Simulation summary

At the r2SCAN meta-GGA level, cadmium ferrite (CdFe2O4) shows a site magnetic moment (max.) of 3.91 μ_B, a saturation magnetization of 0.00 T and an energy of the lowest non-ferromagnetic order relative to the ferromagnetic state of -56 meV per magnetic atom.

According to HSE06 hybrid DFT, ThO2 (space group Fm-3m) has a V/N of 14.5 Å³ per atom. Experiment gives it a volume of 14.57 Å³/atom (diffraction).

According to rev-vdW-DF2, ScBC (space group Cmcm) has a V/N of 10.6 Å³ per atom.

At the r2SCAN+rVV10 level, Y3RuI3 (space group P21/m) shows a heat of formation of -1.14 eV/atom.

At the r2SCAN meta-GGA level, Mn2Pt3(CN)6 (space group P-31m) shows a site magnetic moment (max.) of 4.16 μ_B, a saturation magnetization of 0.00 T, an unsigned degree of spin polarisation at E_F of 0.0 % and an energy of the lowest non-ferromagnetic order relative to the ferromagnetic state of -13.4 meV per magnetic atom.

At the r2SCAN meta-GGA level, Ta4MnFeB4 (space group P4/mnc) shows a mass density of 13.03 g cm⁻³, an atomisation energy per atom of 7.16 eV/atom and a density of states at the Fermi level of 0.326 per eV per atom.

According to a learned potential, on a structure that the potential relaxed and DFT didn't, Mg2Ni3P4 (space group P-62m) has a volume of the MLFF-optimized structure without DFT optimization of 15.72 Å³ per atom, a formation energy from a machine-learning potential on its own relaxed structure without DFT relaxation of -0.261 eV/atom and a ML-potential decomposition energy (negative if stable, structure relaxed by the potential and not by DFT) of 354 meV atom⁻¹.

According to r2SCAN meta-GGA, RbNaTiO3 (space group Cmcm) has a heat of formation of -2.67 eV/atom.

At the BEEF-vdW level, rock-salt LaAs (space group Fm-3m) shows a heat of formation of -1.56 eV/atom. Experimentally, it has a formation enthalpy of -73 kcal/mol, or -1.58 eV/atom (NaCl structure).

According to a learned potential, on a structure that the potential relaxed and DFT didn't, Sr4IrO7 (space group P-421m) has a volume of the MLFF-optimized structure without DFT optimization of 17.72 Å³ per atom, a formation energy from a machine-learning potential on its own relaxed structure without DFT relaxation of -1.939 eV/atom and a ML-potential decomposition energy (negative if stable, structure relaxed by the potential and not by DFT) of 493 meV atom⁻¹.

According to DD-r2SCANH, ScB2CO6 (space group P1) has a calculated VBM–CBM gap of 6.61 eV.

According to r2SCAN meta-GGA, CeAsTe (space group Pnma) has a site magnetic moment (max.) of 0.98 μ_B, a saturation magnetization of 0.14 T, an unsigned degree of spin polarisation at E_F of 71 % and an energy of the lowest non-ferromagnetic order relative to the ferromagnetic state of 3 meV per magnetic atom.